{"compound": "ZrSi2O6", "space_group": "C222", "system": "at 3 GPa", "method": "DFT (LDA)", "remark": "doubtful", "hole effective mass m_h* harmonically averaged over directions [m0]": 1.701}
{"compound": "BaMg2", "space_group": "P63/mmc", "lab value": "volume = 34.04 Å³/atom (293 K, diffraction)", "method": "MACE-MPA-0 (machine-learned potential)", "V/N [Å3/atom]": 33.7}
{"compound": "GdLaBr6", "system": "sheet, on the lattice of GdYBr6", "method": "DFT (LDA)", "maximum local spin moment [μ_B]": 6.903}
{"compound": "CsKBr2", "space_group": "P-3m1", "system": "+1.5% biaxial strain in the (0001) plane", "method": "DFT (PBE)", "ε_s": 6.5}
{"compound": "hexagonal WMo2N3", "space_group": "P-6m2", "system": "-3% strain applied along the [0001] axis", "method": "SevenNet-l3i5 (machine-learned potential)", "V/N [Å3/atom]": 10.2}
{"compound": "HfSe2", "space_group": "P63/mmc", "method": "optB88-vdW", "formation enthalpy [eV/atom]": -1.20}
{"compound": "monoclinic Cd6TeS3Se2", "space_group": "Cm", "system": "+1% (001) biaxial strain", "method": "DFT (PBE)", "V/N [Å3/atom]": 29.1}
{"compound": "tetragonal Pb2ScTaO6", "space_group": "P4/mmm", "system": "at 2 gigapascals", "method": "DFT (PBE)", "V/N [Å3/atom]": 13.6}
{"compound": "tetragonal FeCo2Ni", "space_group": "P4/mmm", "method": "DFT (PBEsol)", "density of states within about 0.2 eV of the Fermi energy [states/eV per atom]": 0.915, "mean Fermi speed [10⁵ m/s]": 3.049, "degree of spin polarisation around E_F [%]": -58.21, "maximum local spin moment [μ_B]": 2.602}
{"compound": "YAH (YAlO3)", "method": "DFT (r2SCAN)", "remark": "doubtful: it includes the strain energy of another functional's geometry", "energy per atom referenced to the Pm-3m structure [meV/atom]": -3.27}
{"compound": "cubic Rh", "space_group": "Fm-3m", "lab value": "C44 = 184 GPa (single crystal), Poisson's ratio = 0.27, longitudinal speed of sound = 6190 m/s, or 6.19 km/s, transverse speed of sound = 3470 m/s, Debye temperature = 512 K (compiled low-temperature limit)", "method": "r2SCAN+rVV10", "stiffness matrix element C44 [GPa]": 206.3, "Hill-averaged Poisson ratio": 0.257, "polycrystalline longitudinal sound velocity [km/s]": 6.448, "transverse elastic wave velocity in the polycrystal [km/s]": 3.690, "Debye temperature Θ_D from the average sound velocity [K]": 510.7}
{"compound": "hexagonal PbZnSSe", "space_group": "P6_3mc", "method": "HSE06@PBE", "calculated minimum direct energy gap [eV]": 1.933}
{"compound": "trigonal V2SSe2", "space_group": "P-3m1", "method": "DFT (LDA)", "density of states within about 0.2 eV of the Fermi energy [states/eV per atom]": 0.804, "degree of spin polarisation around E_F [%]": 62.79, "maximum local spin moment [μ_B]": 1.757}
{"compound": "hexagonal Mg4As2S", "space_group": "P-6m2", "method": "DFT (PBEsol)", "lowest optical phonon frequency at Γ (imaginary shown as negative) [1/cm]": 28.17}
{"compound": "Si3Ge2Sn", "space_group": "Imm2", "system": "-1.2% biaxial strain in the (001) plane", "method": "DFT (PBE)", "remark": "doubtful: the gap is so narrow that the bands may be crossed or inverted", "calculated minimum direct energy gap [eV]": 0.143}
{"compound": "rhombohedral In5Ga2Sb7", "space_group": "R3m", "method": "MACE-MPA-0 (machine-learned potential)", "stiffness matrix element C44 [GPa]": 16.28}
{"compound": "B2 CoHf", "space_group": "Pm-3m", "lab value": "formation enthalpy = -95 kJ/mol, or -0.4923 eV/atom (experimental value quoted from Guo and Kleppa)", "method": "DFT (PBEsol)", "remark": "not the ground state", "formation enthalpy [eV/atom]": -0.41}
{"compound": "TaWCSi", "space_group": "C2/m", "system": "+1.2% biaxial strain in the (001) plane", "method": "DFT (PBEsol)", "cell parameter a [angstrom]": 11.27, "unit cell dimension b [angstrom]": 3.124, "lattice constant c [angstrom]": 6.256, "volumetric mass density [g cm⁻³]": 12.85, "mean nearest-neighbor separation [angstrom]": 2.266, "minimum first-shell coordination distance d_min of Si [angstrom]": 2.480}
{"compound": "CaC2-type BaO2", "system": "+3% strain applied along the [110] axis", "method": "DFT (PBEsol)", "E(ε) − E(0) [meV/atom]": 5.376, "uniaxial stress (+ tensile, − compressive) [GPa]": 3.479}
{"compound": "hexagonal NbMnFe4", "space_group": "P-6m2", "system": "+3% (0001) biaxial strain", "method": "DFT (PBE)", "net magnetic moment μ [μB/atom]": 1.77}
{"compound": "trigonal WMo2S4Se2", "space_group": "P3m1", "method": "PBE0@PBE", "calculated minimum direct energy gap [eV]": 2.308}
{"compound": "triclinic CdHg5Te6", "space_group": "P1", "method": "DFT (PBEsol)", "formation enthalpy [eV/atom]": -0.14}
{"compound": "δ-AuSn", "space_group": "P63/mmc", "lab value": "formation enthalpy = -30.5 kJ/mol, or -0.158 eV/atom (hexagonal, 298 K)", "method": "DFT (r2SCAN)", "formation enthalpy [eV/atom]": -0.13}
{"compound": "cubic NiTiF6", "space_group": "Fm-3m", "method": "WC", "calculated E_g [eV]": 1.36}